DFT results

crystal & space group & case & experiment & method & remark & result \\
\hline
InP & P6₃/mmc, No. 194 & - & - & PET-OMat-S (machine-learned potential) & - & ω_max(Γ) of the simulation cell 247.7 cm^-1 \\
Al₅AsSb₄ & R3m, No. 160 & pressurized to 6 GPa & - & PET-MAD-S 1.6 (machine-learned potential) & without LO-TO splitting & highest Γ-point phonon frequency 391 cm^-1 \\
AlN & P6₃/mmc, No. 194 & - & AlN (wurtzite, P63mc): formation enthalpy = -318.4 kJ/mol (300 K) & LAK & doubtful: it includes the strain energy of another functional's geometry & formation enthalpy -1.23 eV atom⁻¹ \\
V₂Ir₃Ga & P4/mmm, No. 123 & - & - & vdW-DF2 & - & cell volume per atom 15.1 Å^3/atom \\
MoCo₅ & Cmmm, No. 65 & constrained to the MoPd₅ lattice & - & BLYP & doubtful & magnetization M 0.96 μ_B/atom \\
HfTi2Cu3 & P-3m1 & - & - & MS-B86bl & doubtful: it includes the strain energy of another functional's geometry & formation enthalpy -0.13 eV atom⁻¹ \\
Ca₄Zn₂SbAsBi₂ & Cm, No. 8 & - & - & PBEsol & doubtful: the gap is so narrow that the bands may be crossed or inverted & computed Eg (direct) 0.282 eV \\
AlBP₂ & P4̄m2, No. 115 & - & - & PBEsol & - & lowest q = 0 optical phonon frequency ν_opt (minus sign if imaginary) 100.6 cm^-1 \\
Sr₂Pb & Fm3̄m, No. 225 & - & - & PBEsol & - & computed Eg (direct) 0.425 eV \\
NiSnO₃ & R3̄, No. 148 & - & - & B3LYP & - & largest local magnetic moment (spin contribution) 1.729 μ_B \\
Pd₆Ag₃AuSn₂ & Cm, No. 8 & - & - & r²SCAN & - & mean nearest-neighbour (NN) distance of silver for a coordination number of 12 2.872 angstrom; mean nearest-neighbour (NN) distance of gold for a coordination number of 12 2.874 angstrom \\
Al₃B₂Sb₅ & Imm2, No. 44 & - & - & PET-OMat-S (machine-learned potential) & - & cell volume per atom 25.0 Å^3/atom \\
Ca2AsCl & P4/mmm & - & - & rSCAN & - & electron effective mass 0.19 m₀ \\
MgZnAl & F4̄3m, No. 216 & - & - & r²SCAN & - & ρ 3.368 g/cm^3; average nearest-neighbor distance 2.653 angstrom; a-axis lattice constant 6.128 angstrom; average nearest-neighbor distance at the 4-coordinate Al site 2.653 angstrom \\
SnGe₃O₈ & Immm, No. 71 & - & - & GAM & - & mean electronic dielectric constant ε∞ 4.230; n∞ (orientational average) 2.057 \\
SrBaCu₂As₂ & P3̄m1, No. 164 & - & - & BEEF-vdW & - & average DOS within approximately ±0.2 eV of the Fermi level 0.086 states/eV per atom \\
NiAs-type TiS & - & - & - & PBEsol & - & electrical resistivity at 300 K 35.2 μΩ-cm \\
RbK2H2F & I4/mmm & -0.75% biaxial strain in the (001) plane & - & HSE06 & - & computed Eg (direct) 4.960 eV \\
CsCl-type PdCu & - & under biaxial strain of -1.5% in the (111) plane & - & TM & - & average DOS within approximately ±0.2 eV of the Fermi level 0.905 states/eV per atom; average Fermi velocity 3.263 10⁵ m/s; ΔE vs. the undeformed cell 7.783 meV per atom; direction-averaged in-plane stress σip (positive for tension) -5.856 GPa \\
antiperovskite La₃AlC & - & - & - & PBEsol & - & average DOS within approximately ±0.4 eV of the Fermi level 0.806 states/eV per atom \\
BaZnOS & P63mc & - & BaZnOS (Cmcm): volume = 19.47 Å³/atom (240 K, diffraction) & MACE-MPA-0+D3(BJ) (machine-learned potential) & - & cell volume per atom 21.5 Å^3/atom \\
WIr₅ & Cmmm, No. 65 & - & - & OFR2 & - & average DOS within approximately ±0.2 eV of the Fermi level 0.644 states/eV per atom \\
BaGeTe₂ & R3̄m, No. 166 & - & - & SCAN0 & - & computed energy gap 2.72 eV \\
La₃Au₂Zn & P4/mmm, No. 123 & - & - & r²SCAN & - & average DOS within approximately ±0.4 eV of the Fermi level 0.834 states/eV per atom; ω_max(Γ) of the simulation cell 135.2 cm^-1 \\